DFT results

tetragonal LaSb₂Te₅ (#129)
functional: optB86b-vdW
V/N: 31.3 Å^3/atom

Cu2O (Pn-3m)
functional: r2SCAN meta-GGA
V/N: 12.9 Å^3/atom
lab value: volume = 12.96 Å³/atom (diffraction)

POBr (P212121)
functional: r²SCAN+rVV10
V/N: 22.6 Å^3/atom

Na2SbAsSe4 (P1)
functional: r²SCAN+rVV10
V/N: 26.5 Å^3/atom

tetragonal Ca₈MnGe (#129)
functional: r2SCAN meta-GGA
V/N: 36.9 Å^3/atom

rhombohedral InMoO₂ (#166)
functional: r²SCAN+U
V/N: 14.6 Å^3/atom

rhombohedral Ca₃MgZn₆N₆F₂ (#160)
functional: r2SCAN meta-GGA
V/N: 12.1 Å^3/atom

rhombohedral AlTi₄N₅ (#166)
functional: r2SCAN meta-GGA
V/N: 9.3 Å^3/atom

orthorhombic CoNi (#51)
functional: r2SCAN meta-GGA
V/N: 10.6 Å^3/atom

cubic RhBi₂ (#225)
functional: r²SCAN+D3
V/N: 24.4 Å^3/atom
lab value: RhBi2 (P21/c): volume = 24.14 Å³/atom (diffraction)

Ca3As2O6 (R-3)
functional: r2SCAN meta-GGA
V/N: 14.0 Å^3/atom

cubic MnPtAs (#216)
functional: r2SCAN meta-GGA
V/N: 17.9 Å^3/atom

Hg5S4O14 (C2)
functional: rev-vdW-DF2
V/N: 17.0 Å^3/atom

double perovskite lanthanum zinc titanate
functional: HSE06 hybrid DFT
V/N: 12.3 Å^3/atom
lab value: volume = 12.33 Å³/atom (diffraction)

cubic gallium(III) antimonide
functional: r²SCAN+rVV10
V/N: 28.4 Å^3/atom

Zr3GeO8 (I-42m)
functional: r2SCAN meta-GGA
V/N: 11.0 Å^3/atom
lab value: volume = 10.91 Å³/atom (diffraction)

tetragonal MoTc₄BeSi₂ (#140)
functional: r2SCAN meta-GGA
V/N: 13.0 Å^3/atom

trigonal Ga₂AlP₃ (#156)
functional: r2SCAN meta-GGA
V/N: 20.4 Å^3/atom

tetragonal CuHg₂AlTe₄ (#121)
functional: r2SCAN meta-GGA
V/N: 31.1 Å^3/atom

NaCaBi (F-43m)
functional: r2SCAN meta-GGA
V/N: 34.9 Å^3/atom

orthorhombic YTaIr₂Sb₂ (#25)
functional: r2SCAN meta-GGA
V/N: 21.5 Å^3/atom

LaAgTi2O6 (R32)
functional: r2SCAN meta-GGA
V/N: 11.7 Å^3/atom

rhombohedral ZnAlPSe (#160)
functional: r²SCAN+rVV10
V/N: 21.4 Å^3/atom

orthorhombic TmTa₄B₁₀ (#65)
functional: r2SCAN meta-GGA
V/N: 9.4 Å^3/atom

monoclinic YTa₂O₅N (#4)
functional: r2SCAN meta-GGA
V/N: 12.3 Å^3/atom

spinel MgRh₂O₄ (#227)
functional: r²SCAN+rVV10
V/N: 11.1 Å^3/atom
lab value: volume = 11.08 Å³/atom (diffraction)

cubic Cs₆CdPb₈ (#205)
functional: r²SCAN+rVV10
V/N: 51.8 Å^3/atom

orthorhombic Ce₂NbCo₂ (#71)
functional: revTPSS
V/N: 18.7 Å^3/atom

orthorhombic osmium disilicide (#64)
functional: r2SCAN meta-GGA
V/N: 14.1 Å^3/atom

rhombohedral aluminium oxide hydroxide (#160)
functional: GGA-PBEsol
V/N: 7.8 Å^3/atom
lab value: AlO(OH) (Pnma): volume = 7.38 Å³/atom (diffraction)

cubic Ta₂WTc (#225)
functional: r2SCAN meta-GGA
V/N: 16.4 Å^3/atom

monoclinic Ti₂Nb₄O (#12)
functional: r2SCAN meta-GGA
V/N: 15.6 Å^3/atom